DFT results

NiAu₃ (space group P4/mmm), (110) slab, 10.2-Å-thick slab / DFT-r2SCAN / surface energy 1.3 J/m2
TiCu₂ (space group Cmcm), (100) slab, 15.7-Å-thick slab / DFT-r2SCAN / surface energy 2.4 J/m2
Y₂Sb (space group P4/nmm), (100) slab, 6.6-Å-thick slab / DFT (LDA) / work function 3.4 eV
CuZn2P2O8 (space group P-1), Hg substituting for Zn, 1 in 4 / TASK / net spin moment of the cell 1.99 μB / largest spin moment on one atom 0.682 μB
ordered W₀.₅Mo₀.₅Se₂ (space group R3m), As_Se defect (site 4 of 4), site fraction 1/16 / DFT-HSE06 / computed widest gap near the Fermi level 0.889 eV / computed gap between filled and empty levels 0.000 eV; vs observed: W0.5Mo0.5Se2 (monolayer, P63/mmc): optical gap = 1.57 eV (monolayer, 300 K, photoluminescence)
Ag₂HgBr₄ (space group I-42m), (101) slab, 10.7-Å-thick slab / DFT-PBEsol / surface energy 0.1 J/m2
La₂CoPtO₆ (space group P2₁/c) / DFT-r2SCAN (remark: doubtful) / hole mass (harmonic mean over directions) 2.798 m_e
WRh5 (space group Amm2), (010) surface, 4.1 Å film / DFT-r2SCAN / surface energy 2.8 J/m2
ordered Sn₀.₅Ge₀.₅Se₀.₅Te₀.₅ (space group R3m) / DFT-r2SCAN / lattice constant a 4.206 Å / lattice constant c 22.06 Å
Ni6SiS2 (space group I4mm), (100) surface, 3.5 Å film / DFT-HSE06 / computed band gap 0.0 eV
IrSn2 (space group Fm-3m), W substituting for Sn, 1 in 16 / r²SCAN+SOC / density of states within about 0.4 eV of the Fermi level 0.350 states/eV per atom
Pb₄CdSTe₄ (space group R-3m), (11-20) slab, 4.4-Å-thick slab / r²SCAN+rVV10 / electron affinity 3.5 eV
Be₂Hf (space group P6/mmm), (11-20) slab, 3.8-Å-thick slab / MS0 / work function 4.1 eV
Ga₄Al₂P₅As (space group P3m1), neutral V_Ga defect (site 1 of 4), 36-atom supercell, referenced to the pure elements / SevenNet-0 (machine-learned potential) / defect formation energy 3.0 eV
InGa3Al2As6 (space group P1), Hg substituting for In, 1 in 4 / DFT-HSE06 (remark: doubtful) / substitution energy 1.6 eV
ScInSnF₆ (space group P3) / r²SCAN+rVV10 (remark: doubtful) / bulk modulus 22 GPa
alpha-Ta2C (space group P-3m1), Ge substituting for Ta, 1 in 18 / AM05 / density of states within about 0.4 eV of the Fermi level 0.274 states/eV per atom
RuNi₄ (space group I4/m), (110) slab, 4.0-Å-thick slab / r²SCAN+rVV10 / computed band gap 0.0 eV
YAlO₃ (space group Pnma) / HSE06+BSE / refractive index at 589 nm with excitons 2.030; vs observed: refractive index = 1.95
K₃ScCl₆ (space group R-3), Pb_Sc defect, site fraction 1/4 / DFT-r2SCAN / computed widest gap near the Fermi level 2.900 eV / computed gap between filled and empty levels 0.313 eV
Cd5SeTe4 (space group I-4m2), neutral Se-on-Te antisite (site 2 of 2), 30-atom cell / DFT-HSE06 / computed widest gap near the Fermi level 1.354 eV / computed gap between filled and empty levels 1.354 eV; vs observed: undoped Cd5SeTe4 (alloy, F-43m): band gap = 1.43 eV (photoluminescence)
ordered NiSe₀.₅S₁.₅ (space group P-3m1), ultrathin sheet, 1 ML / MS1 (remark: doubtful: it includes the strain energy of another functional's geometry) / energy of formation -0.3 eV/atom
W₂Fe₃Si (space group P6₃/mmc) / DFT-HSE06 / net moment 1.3 μB/atom
InGeTe3 (space group P-31m) / DFT (LDA) / elastic constant C44 9.67 GPa / Poisson's ratio (Hill average) 0.267
CuAuSn (space group I4/mmm) / DFT-HSE06 (remark: doubtful: it includes the strain energy of another functional's geometry) / energy of formation -0.1 eV/atom
InAl₂NP₂ (space group I-4m2), O_N defect, site fraction 1/5 / DFT-PBEsol / computed widest gap near the Fermi level 0.299 eV / computed gap between filled and empty levels 0.000 eV
Ca₂LuSbO₆ (space group R-3), (11-20) slab, 8.6-Å-thick slab / optPBE-vdW (remark: doubtful: it includes the strain energy of another functional's geometry) / surface energy 1.3 J/m2
ordered In₀.₈Al₀.₂P₀.₆Sb₀.₄ (space group I-4m2), Te_Sb defect, site fraction 1/6 / r²SCAN+D3(BJ) / substitution energy 0.5 eV
Cr₂Rh₃ (space group I4/mmm), (101) slab, 7.8-Å-thick slab / DFT-r2SCAN (remark: doubtful: the cells may be in different spin or electronic states, so their differences needn't come from the stated change) / mean distance to the nearest neighbour 2.542 Å / shortest distance between two atoms 2.482 Å
Ga₇As₅Sb₂ (space group P1), neutral Ga_Sb defect (site 1 of 2), 28-atom supercell, referenced to the pure elements / optB88-vdW (remark: doubtful: it includes the strain energy of another functional's geometry) / defect formation energy 0.8 eV
RhAl₃S₆ (space group R-3), (11-20) slab, 6.0-Å-thick slab / DFT-HSE06 / electron affinity 5.3 eV
FePt₂Ni₆ (space group C2/m) / AM05 / density of states within about 0.2 eV of the Fermi level 1.231 states/eV per atom / spin polarisation near the Fermi level -55.68 % / largest spin moment on one atom 2.885 μB